{"compound": "CoPtNi2Si4", "space_group": "Pm", "method": "SevenNet-0 (machine-learned potential)", "volume [Å³/atom]": 13}
{"compound": "tungsten diarsenide", "space_group": "I4/mmm, No. 139", "method": "PBEsol", "volume [Å³/atom]": 18}
{"compound": "Co2FeMnNi4", "space_group": "Pmm2, No. 25", "system": "under uniaxial strain of +1% in the [001] direction", "method": "MEAM (force field)", "volume [Å³/atom]": 11}
{"compound": "CuAg3Cl4", "space_group": "P-43m", "method": "r²SCAN+D3(BJ)", "volume [Å³/atom]": 24}
{"compound": "anhydrite (calcium sulfate)", "space_group": "Cmcm, No. 63", "system": "under uniaxial strain of -1.6% in the [100] direction", "observed": "unstrained CaSO4 (Cmcm): volume 12.73 Å³/atom (diffraction)", "method": "PBEsol", "volume [Å³/atom]": 12}
{"compound": "zirconium germanate", "space_group": "Cmmm, No. 65", "observed": "ZrGeO4 (I41/a): volume 10.41 Å³/atom (diffraction)", "method": "PBE+U", "volume [Å³/atom]": 11}
{"compound": "Al3Ir", "space_group": "P-6m2, No. 187", "method": "PET-OMAD-S (machine-learned potential)", "volume [Å³/atom]": 15}
{"compound": "In2GaSb2As", "space_group": "Imm2", "method": "MACE-MPA-0 (machine-learned potential)", "volume [Å³/atom]": 32}
{"compound": "Y2Ta2O9", "space_group": "C2/m", "method": "MACE-MPA-0 (machine-learned potential)", "volume [Å³/atom]": 14}
{"compound": "Heusler Cu2InLa", "observed": "volume 20.04 Å³/atom (diffraction)", "method": "r²SCAN", "volume [Å³/atom]": 20}
{"compound": "ordered Ga2Se1.5Te1.5", "space_group": "Pm, No. 6", "method": "PBEsol", "volume [Å³/atom]": 28}
{"compound": "FeNi2O3", "space_group": "P-3m1, No. 164", "system": "biaxial ε∥ = +1.6%, (10-10) plane", "method": "SevenNet-l3i5 (machine-learned potential)", "remark": "not the ground state", "volume [Å³/atom]": 10}